Calculated properties

## AgP2BiSe6 in R-3, #148
PBE0@PBE results
remark: doubtful: the k-mesh, or the interpolation on it, may be too coarse
computed band gap: 2.48 eV
experiment: band gap 1.4 eV (powder, 295 K, diffuse reflectance)

## Zr2TiN3 in I4/mmm, (110) surface, 6.8 Å film
r2SCAN results
computed band gap: 0.00 eV